Simulation summary

crystal  symmetry  case  theory  remark  result  experiment
Li₂Pb₂S₃  No. 164  -  G0W0 with spin-orbit coupling  -  theoretical energy gap 1.55 eV  -
CdBe₂Te₃  No. 43  -  G0W0@r²SCAN  -  theoretical QP gap at the G0W0 level 3.10 eV  -
BaAl₂Sb₂O₇  No. 155  -  HSE06 hybrid DFT  -  theoretical energy gap 4.38 eV  -
CaAl2Si2-type BaMg₂As₂  -  -  r²SCAN+rVV10  -  shear elastic modulus 37 GPa; Young's modulus (Y) 90 GPa  -
Ca₂HfO₄  No. 55  -  HSE06 hybrid DFT  -  theoretical lowest direct bandgap 5.48 eV  -
AgMo6Se8  R-3  -  r2SCAN meta-GGA  -  V/N 21.0 Å³ per atom  -
RhPdB  P21/m  (10-1) surface, sites: 1  RPA, on RPBE's structures  -  E_ads(H) from the RPA -0.62 eV  -
Na₂MgSiO₄  No. 7  -  r2SCAN meta-GGA  -  STH level depth 2.17 eV; stabilisation energy of the self-trapped hole relative to the delocalised hole 0.83 eV  -
NaNb₆Te₈  No. 147  -  r²SCAN+rVV10  -  density 7.30 g/cc; energy relative to competing phases 9 meV/atom; cohesive energy 4.72 eV per atom; electronic density of states at the Fermi level N(EF) 0.22 per eV per atom  -
β-ZnP2  P21/c  (100) surface  r2SCAN meta-GGA  -  surface energy γ 0.60 J/m²  -
(110) SrRu₂B₂ surface  No. 70  -  r2SCAN meta-GGA  -  surface energy γ 1.59 J/m²  -
Co₃Si  No. 194  -  r2SCAN meta-GGA  -  shear elastic modulus 78 GPa; Young's modulus (Y) 209 GPa  -
KPrMo₂O₈  No. 82  -  r2SCAN meta-GGA  -  density 4.75 g/cc; energy relative to competing phases -32 meV/atom  -
La6BiS4  Cmcm  -  r²SCAN+rVV10  -  enthalpy of formation -2.00 eV per atom  -
ordered Mg₀.₇₅Zn₀.₂₅Te  No. 215  K interstitial  r²SCAN+rVV10  with the framework broken  E_bind (single K interstitial) -0.89 eV  -
Pr2HoSi2  P4/mbm  -  r2SCAN meta-GGA  -  V/N 25.9 Å³ per atom  -
GdIrCu  No. 74  -  r2SCAN meta-GGA  the magnetic order is undecided  maximum atomic magnetic moment μ_max 7.10 μB; saturation magnetization 1.62 T; modulus of the electron spin polarization P(EF) 20 %; energy of the lowest non-ferromagnetic order relative to the ferromagnetic state 2 meV per magnetic atom  -
(001) orthorhombic perovskite SrNbO₃ surface  -  -  r2SCAN meta-GGA  -  surface energy γ 1.44 J/m²  -
Ca₄Co₃O₁₀  No. 14  -  r2SCAN meta-GGA  -  enthalpy of formation -2.15 eV per atom  -
michenerite (BiPdTe)  -  -  r²SCAN+rVV10  -  enthalpy of formation -0.36 eV per atom  -
cubic perovskite SrGeO₃  -  -  r2SCAN meta-GGA  -  theoretical lowest direct bandgap 1.71 eV  smallest direct gap = 3.5 eV (cubic perovskite)
BaGe3O4  P-62c  (11-20) surface  r2SCAN meta-GGA  -  surface energy γ 0.39 J/m²  -
Y2Rh2Zn  Immm  -  r²SCAN+rVV10  -  shear elastic modulus 37 GPa; Young's modulus (Y) 101 GPa  -
ScCoGa4  Cmcm  -  r2SCAN meta-GGA  -  net spin moment 0.00 μB per atom  -